Calculated properties

With HSE06+D3, we obtain for B1 CrN a lattice constant a of 4.107 Å. When it is measured, a = 4.14 Å (cubic B1 rocksalt, paramagnetic, 300 K). With PBE0, we obtain for OsO2 (P4_2/mnm) a lattice constant a of 4.502 Å and a lattice constant c of 3.173 Å. In experiments on it, a = 4.51, c = 3.19 Å (tetragonal). Calculations on alpha-quartz GeO2 with SCAN yield a lattice constant a of 4.968 Å and a lattice constant c of 5.668 Å. When GeO2 (P3121) is measured, a = 4.987, c = 5.652 Å (alpha-quartz type, 300 K, diffraction). Calculations on rock salt RbI (Fm-3m) with rVV10 yield a lattice constant a of 7.306 Å. Experiment gives it a = 7.342 Å (NaCl structure, 300 K). With PBE, we obtain for CrC6O6 (Pnma) a lattice constant a of 12.670 Å, a lattice constant b of 11.768 Å and a lattice constant c of 6.829 Å. In the lab, it shows a = 11.769, b = 11.092, c = 6.332 Å (diffraction, on the paper's own axes). With optB88-vdW, we obtain for Bi7O5F11 (C2) a lattice constant a of 13.551 Å, a lattice constant b of 5.567 Å, a lattice constant c of 9.252 Å and a cell angle β of 95.89 degrees. In experiments on it, a = 13.524, b = 5.529, c = 9.189 Å (293 K, powder X-ray diffraction, on the paper's own axes). With r2SCAN+rVV10, we obtain for V2AlC MAX phase (P6_3/mmc) a lattice constant a of 2.880 Å and a lattice constant c of 13.097 Å. As measured, it has a = 2.916, c = 13.13 Å. With PBEsol, we obtain for RbInS2 (C2/c) a lattice constant a of 11.079 Å, a lattice constant b of 11.079 Å, a lattice constant c of 15.553 Å and a cell angle β of 100.29 degrees. When it is measured, a = 11.065, b = 11.064, c = 15.58 Å (single crystal, 153 K, single-crystal X-ray diffraction, on the paper's own axes). With r2SCAN+rVV10, we obtain for zabuyelite (Li2CO3) (C2/c) a lattice constant a of 8.325 Å, a lattice constant b of 4.963 Å, a lattice constant c of 6.045 Å and a cell angle β of 114.62 degrees. In the lab, Li2CO3 (C2/c) shows a = 8.345, b = 4.975, c = 6.16 Å (4 K, neutron powder diffraction, on the paper's own axes). With LDA, we obtain for LiI (Fm-3m) a lattice constant a of 5.807 Å. In experiments on LiI (Fm-3m), a = 6.012 Å (300 K). Calculations on stage-1 RbC8 with r²SCAN yield a lattice constant a of 4.949 Å, a lattice constant b of 8.572 Å and a lattice constant c of 22.652 Å. Experimentally, it has a = 4.95, c = 22.78 Å (on the paper's own axes). Calculations on Pb2VO2(SeO3)2Cl (P2_1) with RPBE (remark: it relaxed far from the starting structure) yield a lattice constant a of 9.169 Å, a lattice constant b of 5.484 Å, a lattice constant c of 12.167 Å and a cell angle β of 115.29 degrees. In experiments on it, a = 8.333, b = 5.317, c = 10.71 Å (single crystal, 293 K, single-crystal X-ray diffraction, on the paper's own axes).